Simulation summary

According to r2SCAN0, Ba11Sr4MgO16 (I4/mmm) has an atomic volume of 19.4 Å3/atom.
At the r2SCAN level, Rb2SnI6 (rubidium hexaiodostannate) (Fm-3m, No. 225) shows a rigidity modulus of 5 GPa and a Young's modulus of elasticity of 14 GPa.
According to RPBE, the Ni3RhSi4 (012) surface (P21/m, No. 11) has a ΔE_H (RPBE) of -0.51 eV.
At the r2SCAN level, the fluorine interstitial in V3Ga2C (P4132, No. 213) shows a binding energy of an extra fluorine atom to the host lattice of -0.16 eV, a relaxation volume of one F interstitial of 12.1 Å³ and a Δμ_tot of the cell upon incorporation of a single F atom of 0.00 μB.
At the band alignment in G0W0 (on r2SCAN's bands) level, the Ga4GeC4 (0001) surface (P63mc, No. 186) (atoms: as cut) shows a G0W0 ionization potential of 3.73 eV and a G0W0 electron affinity of 2.15 eV.
At the r2SCAN+rVV10, against HSE06's band edges level, a vanadium-for-gallium substitution in CuGaTeSe (I212121, No. 24) shows an E_A − E_V of 1.11 eV and a trap depth of the deepest defect level, relative to the nearest band edge of 0.12 eV.
According to r2SCAN, a neutral Sr vacancy in Sr2Ag6In (P-3m1) has a change in net magnetic moment per vacancy of 0.00 μB.
According to r2SCAN, Ba2ZnAs2 (Ibam) has an enthalpy of formation of -1.17 eV/atom.
At the r2SCAN level, Ba4Mo3O10 (I4/mmm) shows a ρ_calc of 6.81 g/cc, a formation energy ΔE_cp relative to the most competing phases of 1 meV/atom, an atomization energy per atom of 5.82 eV/atom and a density of states at the Fermi level of 0.30 per eV per atom.
At the r2SCAN level, the La2Pt3GaSi4 (100) surface (P-4m2, No. 115) shows a r2SCAN energy change on adsorption of H2S without dissociation of -0.55 eV.
At the r2SCAN level, Fe5B6 (Cmmm, No. 65) shows a ρ_calc of 6.62 g/cc, a formation energy ΔE_cp relative to the most competing phases of 53 meV/atom, an atomization energy per atom of 5.67 eV/atom and a density of states at the Fermi level of 0.47 per eV per atom.
According to r2SCANh, Sr5Au2O8 (I4/mmm, No. 139) has an atomic volume of 14.9 Å3/atom. Experimentally, Sr5Au2O8 (F222) has a volume of 14.97 Å³/atom (diffraction).
At the r2SCAN level, Rh3Se8 (R-3) shows a compression modulus of 87 GPa.
At the r2SCAN+rVV10 level, Ag2ZnSnTeS3 (Cm) shows an enthalpy of formation of -0.39 eV/atom.
At the r2SCAN level, InAlN2 (Pmc21, No. 26) shows an interband spacing to the next-higher band at the electron band edge of 2.59 eV, a minimum VB1–VB2 splitting over states near the VBM of 0.15 eV, an effective hole mass m_h* along the direction of smallest mass of 0.44 m0, a hole effective mass in the heaviest direction of 5.03 m0, a depth of the highest opposite-spin valence state below the valence band maximum of 0.00 eV and a VB1–VB2 splitting at the VBM of 0.22 eV.
According to r2SCAN+rVV10, NiAuIn2 (Fm-3m, No. 225) has a theoretical band gap of 0.00 eV.
According to r2SCAN, Ag2Te2O7 (Imma) has an enthalpy of formation of -0.77 eV/atom.
According to r2SCANh, Hg16Cd16O31S (Cm) has an enthalpy of formation of -0.82 eV/atom.
At the r2SCAN level, zinc-blende silicon carbide shows a rigidity modulus of 203 GPa and a Young's modulus of elasticity of 470 GPa. In the lab, it shows a shear modulus of 192 GPa (zinc blende (3C, beta), quoted earlier experiment) and a Young's modulus of 460 GPa (β, single crystal, nanoindentation).
At the r2SCAN level, Zr13Zn2 (P-1, No. 2) shows a ρ_calc of 6.61 g/cc, a formation energy ΔE_cp relative to the most competing phases of 47 meV/atom, an atomization energy per atom of 5.17 eV/atom and a density of states at the Fermi level of 0.84 per eV per atom.
According to r2SCAN+rVV10, Cs3(SH)S (P21/c, No. 14) has a compression modulus of 13 GPa.
At the HSE06+D3 level, K17Be4As8 (R-3m, No. 166) (spin-paired calculation) shows an atomic volume of 31.4 Å3/atom.
According to r2SCAN, Hf2NiAs (P21/m) has a compression modulus of 162 GPa.
At the r2SCAN level, monoclinic lithium zirconate (C2/c, No. 15) shows an enthalpy of formation of -2.96 eV/atom. Experiment gives it a formation enthalpy of -1777 kJ/mol (298.15 K, isoperibol solution calorimetry).